Simulation summary

tetragonal W2CuAl5 [P-4m2] | Meep, on r2SCAN | wire-grid extinction ratio (ER) at λ = 365 nm: 52.5 dB | wire-grid polarizer transmittance at 365 nm: 57 %
tau-Ti3Ni20B6 | DFT-r2SCAN | electron velocity at the Fermi level: 1.73 10⁵ m/s
rhombohedral ZrTiC2 [R-3m] | DFT-r2SCAN | formation enthalpy: -0.93 eV per atom
orthorhombic Ta2VO6 [Pbcn] | r2SCAN+U | crystal density: 8.09 g/cm3 | energy above the convex hull of competing phases: 10 meV per atom
MoReN [P63mc] | DFT-PBEsol | crystal density: 14.28 g/cm3 | energy above the convex hull of competing phases: 72 meV per atom | Fermi-level density of states: 0.30 per eV per atom
KNa5AlAs3 [P-1] | DFT-r2SCAN | rigidity modulus: 17 GPa | Young's modulus E: 42 GPa
orthorhombic La3InO6 [Cmc21] | r2SCAN with the gap of HSE06, with independent particles | optical constant k of the film at 193 nm: 0.46 | n_film(193 nm): 2.56
rhombohedral InCr(BO3)2(10-14) surface [R-3] | r2SCAN+U | ionization energy: 6.73 eV
triclinic LiBe5NOF12 [P1] | r2SCAN+rVV10 | average volume per atom: 11.4 Å^3/atom
rhombohedral Li8TaNb7O24 [R3] | DFT-r2SCAN | net magnetic moment μ: 0.00 μB/atom
wurtzite-derived zinc titanium nitride | at 0 K, r2SCAN+rVV10 | largest clamped electro-optic coefficient: 4.69 pm/V | largest n³r at constant strain: 96.9 pm/V | constant-strain n³r normalised by the permittivity along the field for the most favourable direction: 5.90 pm/V
cubic Th4C3 [Pm-3m], non-spin-polarized | DFT-r2SCAN | crystal density: 10.60 g/cm3 | E_coh per atom: 6.96 eV per atom | Fermi-level density of states: 0.613 per eV per atom
BiScO3 [Pna21] | DFT-HSE06 | formation enthalpy: -2.38 eV per atom
tetragonal ZnGa2GeN4 [I-42m], temperature: 300 | Boltzmann equation in PBEsol | average lattice thermal conductivity at 300 K from the Boltzmann transport equation (PBEsol): 88.27 W/mK | phonon thermal conductivity κph in the direction where it is lowest, from the Boltzmann equation with the PBEsol functional at 300 K: 87.12 W/mK | κL,max/κL,min at 300 K from the PBEsol phonon BTE: 1.04 | average fractional linewidth Γ/ω at T = 300 K from the phonon BTE with PBEsol force constants: 0.38 % | relative contribution of phonon coherences to the lattice thermal conductivity at 300 K (BTE, PBEsol): 0.26 %
trigonal Cs2Sc(HPO3)2F [P-3m1] | DFT-HSE06 | calculated band gap: 6.60 eV
Fe2TaGa [Fm-3m] | DFT-r2SCAN | rigidity modulus: 99 GPa | Young's modulus E: 246 GPa
ScInTe3 [Cmc21] | DFT-HSE06 | calculated smallest direct band-gap energy Eg,dir: 1.27 eV
RuAsSe [Pc], (010) surface | r2SCAN+rVV10 | γ_surf: 1.17 J/m2
tetragonal Y2Ag7O2Br7Cl2 [I4/mmm] | DFT-r2SCAN | crystal density: 5.85 g/cm3 | energy above the convex hull of competing phases: 42 meV per atom | E_coh per atom: 3.61 eV per atom
trigonal Li6Zn2In4Ga8Se12S5 [P-3m1] | an independent-particle absorption spectrum (r2SCAN, shifted to HSE06's gap) | calculated offset of the absorption edge above Eg: 0.50 eV | birefringence at a wavelength of 589 nm: 0.035 | n(589 nm): 2.75
rhombohedral SnBi3Sb6 [R3m] | optB88-vdW | crystal density: 7.37 g/cm3 | energy above the convex hull of competing phases: 17 meV per atom | Fermi-level density of states: 0.34 per eV per atom
Pd7Se2 [P21/c] | r2SCAN, with independent particles | optical constant k of the film at 248 nm: 1.93 | n_film(248 nm): 1.63
tetragonal Na2BaO [P4/nmm] | DFT-r2SCAN | formation enthalpy: -1.32 eV per atom
MgSiAs2 [P-42c], wavelength: 850, thickness: 600, diameter: 5, bias: 1.2, gap: HSE06, bands: hse06 | a photodiode's simulation (drift-diffusion, with HSE06's gap and carriers and r2SCAN's spectrum) | bandwidth (BW) as a photodiode: 59.95 GHz | QE at 850 nm: 43 % | bandwidth × quantum efficiency: 25.92 GHz | J_sat: 19055.7 A/cm²
Ca4DyO5 [I4/m] | DFT-r2SCAN | average volume per atom: 13.7 Å^3/atom
hexagonal Nb2IrAl3 [P63/mmc] | DFT-PBEsol | average volume per atom: 15.3 Å^3/atom
tetragonal Sr2MnO4 [I4/mmm] | r2SCAN+U | B0: 138 GPa; vs measured: bulk modulus = 129 GPa (layered perovskite, quoted from earlier high-pressure experiment)
orthorhombic BiAuO2 [Pnma] | DFT-r2SCAN | calculated band gap: 1.28 eV
triclinic aluminium orthovanadate (AlVO4) [P-1] | harmonic phonons in HSE06 (as a correction to r2SCAN's) | one-dimensional root-mean-square displacement of vanadium at 298 K (HSE06): 0.061 Å | HSE06 V-projected mean phonon frequency: 439 1/cm
tetragonal GaSn2Ge2 [I41/amd] | G0W0@r2SCAN | G0W0 electron lifetime at 2 eV: 27.6 fs | inelastic mean free path of electrons at 2 eV from one-shot GW: 17.8 nm | inelastic mean free path of electrons at 5 eV from one-shot GW: 1.8 nm | hot-hole lifetime at 2 eV (G0W0): 2.9 fs | inelastic scattering length of holes at 2 eV in the G0W0 approximation: 1.6 nm
triclinic Mg6ZnBe5Si6O24 [P1] | DFT-r2SCAN | crystal density: 2.97 g/cm3 | energy above the convex hull of competing phases: 39 meV per atom | E_coh per atom: 5.95 eV per atom
monoclinic Li2Ni19Si6O32 [C2/m] | DFT-r2SCAN (remark: the magnetic order is undecided) | net magnetic moment μ: 0.10 μB/atom